Simulation summary

## KLu2FeO6 (space group R-3)
r²SCAN results
largest spin moment on one atom: 2.516 μB

## CuF2 (copper(II) fluoride) (space group Cmce, orthorhombic)
HSE03 results
largest spin moment on one atom: 0.839 μB
measured: CuF2 (P21/c): ordered moment 0.75 μB (for Cu, at 1.9 K, by neutron diffraction, on a powder)

## PbFe2I6 (space group C2/m, monoclinic)
r2SCAN+rVV10 results
largest spin moment on one atom: 3.574 μB

## MgNiO2 (space group I4_1/amd, tetragonal), +1% biaxial strain in the (001) plane
HSE results
remark: not the ground state
largest spin moment on one atom: 1.748 μB
energy relative to the unstrained cell: 2.108 meV/atom
mean in-plane stress, positive in tension: 3.571 GPa

## B2 cobalt monosilicide
HSE results
largest spin moment on one atom: 1.021 μB

## NiCu3 (space group Pm-3m, cubic), on the lattice of NiPt3
LDA results
largest spin moment on one atom: 0.000 μB

## LaNiSb (space group F-43m, cubic), on the lattice of LuNiSb
LDA (VWN) results
largest spin moment on one atom: 0.000 μB

## MnGa2S4 (manganese thiogallate) (space group I-4, tetragonal), -3% biaxial strain in the (001) plane
rVV10+U results
largest spin moment on one atom: 4.497 μB

## TaWV2S8 (space group Pmm2, orthorhombic), +1.6% biaxial strain in the (010) plane
HSEsol results
largest spin moment on one atom: 1.468 μB

## CrSiTe3 (space group R-3), +0.8% uniaxial strain along [1-100]
r2SCAN+rVV10 results
largest spin moment on one atom: 3.318 μB
measured: unstrained CrSiTe3 (rhombohedral van der Waals layered, R-3): ordered moment 2.8 μB (single crystal, for Cr, 2 K, isothermal magnetization)

## Ag2NiGeS4 (space group I-4, tetragonal)
r²SCAN results
largest spin moment on one atom: 1.234 μB

## MnTiF6 (manganese hexafluorotitanate) (space group Fm-3m, cubic), -2% uniaxial strain along [111]
r²SCAN results
largest spin moment on one atom: 4.400 μB
energy relative to the unstrained cell: 0.794 meV/atom
uniaxial stress, positive in tension: -0.803 GPa

## Mn2OsC6As6 (space group P-31m, trigonal)
HISS results
largest spin moment on one atom: 4.610 μB

## CoGe2I6 (space group C2/m, monoclinic)
LDA results
largest spin moment on one atom: 2.252 μB

## Ba2LaFeO6 (space group Fm-3m, cubic), on the lattice of Ba2ScFeO6
LC-ωPBE results
largest spin moment on one atom: 2.497 μB

## MnGaO3 (space group P63/mmc)
HSE results
largest spin moment on one atom: 3.862 μB

## Ba2OsBiO6 (space group R-3), +1.5% uniaxial strain along [1-100]
B3LYP results
remark: not the ground state
largest spin moment on one atom: 1.686 μB
energy relative to the unstrained cell: 0.998 meV/atom
uniaxial stress, positive in tension: 1.721 GPa

## CoGa2Se4 (space group I-42m, tetragonal), +1.5% biaxial strain in the (001) plane
TASK results
largest spin moment on one atom: 2.495 μB

## Mg3Mn3Se4Te2 (space group P3m1), +2% biaxial strain in the (0001) plane
LDA results
remark: not the ground state
largest spin moment on one atom: 4.834 μB

## Ba2CrSbO6 (space group Fm-3m, cubic), +0.75% biaxial strain in the (111) plane
PBE0 results
largest spin moment on one atom: 2.629 μB
energy relative to the unstrained cell: 1.630 meV/atom
mean in-plane stress, positive in tension: 2.656 GPa

## Ag2MnGeS4 (space group I-4, tetragonal)
PBEsol+SOC results
largest spin moment on one atom: 4.142 μB
largest orbital moment on one atom, in size: 0.002 μB

## Ce2O2Se (space group P-3m1)
HSE results
largest spin moment on one atom: 0.913 μB

## ScV3O6 (space group R3, rhombohedral)
HSE results
largest spin moment on one atom: 1.675 μB
energy of mixing from V2O3 and Sc2O3 in the R-3c structure: 9.571 meV/atom

## orthorhombic copper germanate, -1% biaxial strain in the (001) plane
r2SCAN+D3(BJ) results
remark: not the ground state
largest spin moment on one atom: 0.712 μB
energy relative to the unstrained cell: 1.401 meV/atom
mean in-plane stress, positive in tension: -1.932 GPa

## TiWS2Te2 (space group P-6m2, hexagonal), +2% uniaxial strain along [11-20], other dimensions held
LDA results
largest spin moment on one atom: 0.178 μB

## Ca3VO4 (space group Cmmm, orthorhombic)
PBEsol+U results
remark: not the ground state
largest spin moment on one atom: 2.626 μB

## α-AuO2F6, at 1 GPa
r2SCAN+D3(BJ)-ATM results
largest spin moment on one atom: 0.339 μB

## VClBr3 (space group Pmn2_1, orthorhombic), at 4 GPa
HSE06+D3(BJ) results
largest spin moment on one atom: 0.951 μB

## CoF3 (cobalt trifluoride) (space group R-3c, rhombohedral)
r2SCAN+rVV10 results
largest spin moment on one atom: 3.234 μB
measured: ordered moment 4.4 μB (rhombohedral VF3 type, for Co, neutron diffraction)

## alpha-bismuth ferrite, -1% biaxial strain in the (0001) plane
LAK results
largest spin moment on one atom: 4.017 μB
measured: unstrained BiFeO3 (perovskite, R3c): ordered moment 3.7 μB (for Fe, neutron diffraction)

## Li2CrOCl5 (space group Cm)
vdW-DF-cx results
largest spin moment on one atom: 0.971 μB

## rhombohedral perovskite lanthanum chromite
WC results
remark: not the ground state
largest spin moment on one atom: 2.586 μB
measured: LaCrO3 (Pnma): ordered moment 2.45 μB (for Cr, 4.2 K)